Calculated properties

rock-salt ZnTe; PW91 (remark: doubtful: it includes the strain energy of another functional's geometry); energy relative to the zinc blende structure 301.7 meV/atom
ZrVSi2 (P4/mmm); SevenNet-l3i5 (machine-learned potential) (remark: without LO-TO splitting); top optical phonon 469 cm⁻¹
Cs3RbI4 (Pm-3m); DFT-PBEsol; energy of formation -1.68 eV per atom
bcc Sn (No. 229); GFN1-xTB (tight binding); energy relative to the β-tin structure -475.0 meV/atom
Na (No. 12); DFT-r2SCAN; density of states within about 0.2 eV of the Fermi level 0.458 states/eV per atom; mean Fermi velocity 10.46 10⁵ m/s; Drude plasma energy (mean over directions) 6.098 eV; resistivity times mean free path, ρλ (mean over directions) 14.33 10⁻¹⁶ Ω m²; energy relative to the bcc structure -2.31 meV/atom [lab value: Na (Im-3m): plasma energy 5.7 eV (by fitting optical data)]
fluorite-type AuIn2; RPBE; lowest optical phonon at the zone centre (negative if imaginary) 98.35 cm⁻¹
ferroelectric LiNbO3 (R3c), at 16 GPa; DFT-PBEsol (remark: doubtful); hole mass (harmonic mean over directions) 1.555 m_e
cubic perovskite CsHgF3; DFT-PBEsol; computed smallest direct gap 2.603 eV
diamond (C), (001) biaxial strain, ε = +1.6%; DFT-PBEsol; volume 5.8 Å³ per atom [lab value: unstrained C (Fd-3m): volume 5.67 Å³/atom (313 K, diffraction)]
BeSO4 (No. 82), (001) biaxial strain, ε = +2%; HSE06@PBE; computed smallest direct gap 9.079 eV
HgZnSeTe (Pmm2); DFT-PBEsol (remark: without LO-TO splitting); top optical phonon 185 cm⁻¹
YTiSn (P4/nmm); PET-OMat-S (machine-learned potential); shear modulus (Hill average) 34.42 GPa; Young's modulus (Hill average) 89.07 GPa; elastic constant C11 97.55 GPa; elastic constant C12 69.44 GPa; elastic constant C13 45.02 GPa; elastic constant C33 135.1 GPa
ZrSiC2 (P3m1); DFT-PBEsol; elastic Debye temperature 481.2 K
zinc-blende AlP (F-43m), +1% uniaxial strain along [111]; GW (G0W0@PBE); computed band gap 2.28 eV [lab value: unstrained AlP (zincblende, F-43m): band gap 2.42 eV (300 K, indirect)]
Cs2SiF6 (No. 225); DFT-PBE; computed band gap 6.99 eV
2H-SnS2, -2.25% uniaxial deformation along [1-100]; PBE+D3(BJ); mean transverse strain 0.772 %
cadmium mercury sulfide CdHgS2 (No. 115); PBE0; computed band gap 1.67 eV
rock-salt NbC (Fm-3m); PBEsol+SOC; density of states within about 0.4 eV of the Fermi level 0.361 states/eV per atom
zinc-blende CdTe (F-43m), -2% biaxial strain in the (001) plane; DFT-PBEsol; shear modulus (Hill average) 13.69 GPa; Young's modulus (Hill average) 37.20 GPa; energy relative to the unstrained cell 3.775 meV/atom; mean in-plane stress, positive in tension -0.854 GPa; Poisson's ratio (Hill average) 0.359 [lab value: unstrained CdTe (F-43m): shear modulus 14.2 GPa, Young's modulus 36.5 GPa (polycrystal, 298 K, hot-pressed Irtran); unstrained CdTe (zincblende, F-43m): Poisson's ratio 0.41]
Ru2Pt (P-3m1); DFT-PBEsol; volume 13.9 Å³ per atom
ScP2 (P6/mmm); DFT-PBEsol; elastic constant C44 -4.86 GPa
TiNi intermetallic (No. 129); EAM (force field) (remark: doubtful: it relaxed to a cell whose proportions differ from the given one's by over 8%); volume 14.3 Å³ per atom [lab value: TiNi (P21/m): volume 13.64 Å³/atom (diffraction)]
beryllium zinc sulfide BeZnS2 (No. 156); r2SCAN+rVV10; energy of formation -1.09 eV per atom
LiAu2Al intermetallic (No. 225); DFT-r2SCAN; density of states within about 0.2 eV of the Fermi level 0.237 states/eV per atom; mean Fermi velocity 13.58 10⁵ m/s